Computed values

At the PBEsol+DMFT at 600 K with a fixed double counting, paramagnetic level, Lu$_{6}$Co$_{6}$Ni$_{16}$Al (Fm-3m, no. 225) (double counting: fixed, kelvin: 600) shows a paramagnet's gap by DMFT of 0.0 eV.

At the the filling of voids (a learned potential's choice of filling) level, Er6AcIr2Po2 (Imm2) (element: F) shows a F atoms taken up per formula unit of 2.

According to the learned potential PET-MAD, at its own relaxed structure and not DFT's, Cu2MoO4 (I41/a) has a volume, as a learned potential alone relaxes it of 66.10 Å³ per atom, a formation energy, as a learned potential alone relaxes it of -1.194 eV per atom and an energy above rivals, as a learned potential alone relaxes it of 206 meV per atom.

At the r2SCANh level, KBaYCl$_{6}$ (P-6, no. 174) shows a volume of 25.6 Å³ per atom.

According to r2SCAN+U, LuMn2O5 (Pbam) has a magnetic moment of 0.00 μB per atom.

At the RPBE level, TaNCl (Pmmn, no. 59) (compare: mixture) shows a band gap in RPBE of 0.00 eV.

At the DFT (r2SCAN) level, K$_{2}$CN$_{2}$ (C2/m, no. 12) shows a density of 2.19 g/cm³, an energy above competing phases of -161 meV/atom and a cohesive energy of 4.38 eV/atom.

Measurements on AgTaO3 (perovskite type) find a density of 9.244 g/cm³ (X-ray cell volume). At the DFT (r2SCAN) level, orthorhombic AgTaO$_{3}$ (Cmcm, no. 63) shows a density of 9.23 g/cm³, an energy above competing phases of 0 meV/atom and a cohesive energy of 6.10 eV/atom.

According to DFT-PBE, Ni$_{6}$AlSe$_{2}$ (I-4m2, no. 119) has a volume of 14.0 Å³ per atom.

According to hybrid DFT (HSE06), As₆Br₆O₄Se₂ (C2, no. 5) has a calculated band gap of 3.16 eV.

According to DFT (r2SCAN), ScAlB (P-3m1, no. 164) has a largest atomic moment of 0.13 μB, a magnetisation of 0.09 T, a size of the spin polarisation at Fermi level of 3 % and a lead of parallel spins over the best other order of 5 meV per magnetic atom.

According to DFT (r2SCAN), AlHfO$_{2}$N (C2/m, no. 12) has a magnetic moment of 0.00 μB per atom.

According to DFT (r2SCAN), Zn3Ga2Te6 (C2) has a formation energy of -0.49 eV per atom.

According to DFT (r2SCAN), LuNi$_{2}$ Laves phase(100) surface (NSP calculation) has a surface energy of 1.86 J/m².

At the r2SCAN+rVV10 level, Sc(OH)$_{2}$Br (P2$_{1}$/m, no. 11) shows a density of 3.22 g/cm³, an energy above competing phases of 27 meV/atom and a cohesive energy of 4.74 eV/atom.

At the DFT (r2SCAN) level, Cs$_{3}$AgC$_{4}$ (R-3m, no. 166) shows a density of 3.63 g/cm³, an energy above competing phases of 295 meV/atom and a cohesive energy of 4.17 eV/atom.

Measurements on Ba2NiTeO6 (R-3m) find a volume of 13.87 Å³/atom (diffraction). At the DFT (r2SCAN) level, Ba2NiTeO6 (Fm-3m) shows a volume of 13.3 Å³ per atom.

At the DFT (r2SCAN) level, LiCaVO$_{4}$ (I-4, no. 82) shows a calculated band gap of 3.69 eV.

According to r2SCANh, RaAlGeH (P3m1, no. 156) has a magnetic moment of 0.00 μB per atom.

According to r2SCAN+U, FeVO$_{2}$(OH)$_{2}$ (Fdd2, no. 43) has a volume of 8.2 Å³ per atom.

In the lab, VBr2 (P-3m1) shows a cohesive energy of 3.81 eV per atom (heats of formation). In the lab, VBr2 (hexagonal, P-3m1) shows a density of 4.58 g/cm³. At the r2SCAN+rVV10 level, VBr$_{2}$ (R-3m, no. 166) shows a density of 4.63 g/cm³, an energy above competing phases of -181 meV/atom and a cohesive energy of 3.91 eV/atom.

At the hybrid DFT (HSE06) level, PdAu2Cl4 (P-1) shows a calculated band gap of 1.93 eV.

According to DFT (r2SCAN), Ti$_{2}$FeCu$_{2}$ (I4/mmm, no. 139) has a volume of 13.2 Å³ per atom.

According to DFT (r2SCAN), CsZnGaTe$_{3}$ (C222$_{1}$, no. 20) has a density of 4.81 g/cm³, an energy above competing phases of 71 meV/atom and a cohesive energy of 2.69 eV/atom.